| Crystal | Symmetry | System | experiment | Method | Remark | Calculated Eg (direct) [eV] |
|---|---|---|---|---|---|---|
| indium aluminum nitride (InAl₂N₃) | Cc | -2.25% biaxial strain in the (001) plane | - | TASK | - | 3.373 |
| Cd6SSe2Te3 | Cm | -0.75% biaxial strain in the (001) plane | - | HSE06@PBE | - | 0.944 |
| Mo₂S₂SeTe | P3m1 | - | - | HSE03 | - | 1.451 |
| HfO₈SiTi₂ | Pmmm | - | - | r2SCAN meta-GGA | - | 1.731 |
| GeO₈Si₃ | Cmmm | +3% biaxial strain in the (001) plane, other dimensions held | - | DFT (PBEsol) | - | 3.260 |
| GeO₄Si | C2 | -1.5% uniaxial strain along [001] | - | PBE+D3(BJ) | - | 4.112 |
| MoSeTe | - | 2D form, +1% biaxial strain in its plane | - | HSE06@PBE | - | 1.765 |
| tungsten molybdenum sulfide (WMoS₄) | - | 2D form | - | r2SCAN meta-GGA | doubtful: the gap is so narrow that the bands may be crossed or inverted | 0.035 |
| magnesium cadmium selenide (MgCdSe₂) | P3m1 | - | - | HSE06@PBE | - | 2.097 |
| Bi₃InS₃Se₃ | R3m | +2% biaxial strain in the (001) plane, other dimensions held | - | DFT-LDA | - | 0.343 |
| tin dioxide (SnO₂) | P4₂/nmc | on the lattice of ZrO2 | unstrained SnO2 (P42/mnm): band gap = 3.6 eV (300 K, optical) | GW (G0W0 from LDA) | - | 1.757 |
| h-boron nitride | P6₃/mmc | +2% uniaxial strain along [11-20] | BN (hexagonal (h-BN), P63/mmc): smallest direct gap = 6.45 eV (film, doped, 300 K, photocurrent excitation spectroscopy) | r2SCAN+rVV10 | - | 4.048 |
| CdGaS₄Sb | I4̄ | - | - | HSE06@PBE | - | 1.880 |
| cadmium zinc sulfide (Cd₂ZnS₃) | P3m1 | on the lattice of Cd2ZnSe3 | - | PBE0@PBE | - | 2.440 |
| zinc zirconium iodide (ZnZrI₆) | R3 | +4.5% shear strain between [11-20] and [1-100] | - | PBE+D3(BJ) | - | 1.417 |
| Al3As2Sb | P3m1 | - | - | GW (G0W0 from LDA) | - | 1.174 |
| Sn3Ge3N8 | R3 | -2.4% biaxial strain in the (0001) plane, other dimensions held | - | DFT (PBEsol) | - | 1.036 |
| Mg₄SSe₃ | P3m1 | - | - | MS2 | - | 3.488 |
| ferroelectric lithium tantalate | R3c | - | smallest direct gap = 4.9 eV (298 K) | PW91 | - | 3.772 |
| lanthanum yttrium aluminum oxide (LaYAl₂O₆) | I4̄2m | +1.6% uniaxial strain along [100] | - | HSE06@PBE | - | 5.478 |
| Mo₂SSe₃ | - | 2D form | - | HSE06 hybrid DFT | - | 2.006 |
| rhodium(III) sulfide (Rh₂S₃) | R3̄c | at 6 GPa | Rh2S3 (orthorhombic, Pbcn) at ambient pressure: band gap = 0.8 eV (thermal gap) | HSE06@PBE | - | 1.321 |
| molybdenum ditelluride (MoTe₂) | - | 2D form, -0.8% uniaxial strain in its plane, at right angles to a shortest lattice vector | - | r2SCAN meta-GGA | - | 1.153 |
| Ge₃SSe₃Sn | Pm | +3.6% uniaxial strain along [010], other dimensions held | - | GW (G0W0 from PBE) | - | 1.150 |
| magnesium tin oxide (MgSn₂O₃) | P2₁/m | +1.2% uniaxial strain along [010] | - | r2SCAN+rVV10 | - | 1.631 |
| magnesium cadmium zinc sulfide (MgCdZn₂S₄) | Amm2 | +3.6% biaxial strain in the (010) plane, other dimensions held | - | HSE06@PBE | - | 2.614 |
| Ag2GeS3 | Cc | - | Ag2GeS3 (Cmc21): smallest direct gap = 2.13 eV (powder, UV-vis diffuse reflectance) | r2SCAN+rVV10 | - | 0.672 |
| magnesium zinc oxide (MgZnO₂) | Cm | - | MgZnO2 (alloy, P63mc): band gap = 4.5 eV (film) | r2SCAN+D4 | - | 2.597 |
| indium aluminum oxide (InAlO₃) | R3 | +2.25% biaxial strain in the (0001) plane | - | HSE06@PBE | - | 3.772 |
| Br₂Na₂ORb₂ | I4/mmm | - | - | DFT-LDA | - | 0.834 |
| C₂SiSn | P6₃mc | - | - | DFT-LDA | - | 2.117 |
| Cd₂SSe | P3m1 | - | - | GW (G0W0 from LDA) | - | 1.194 |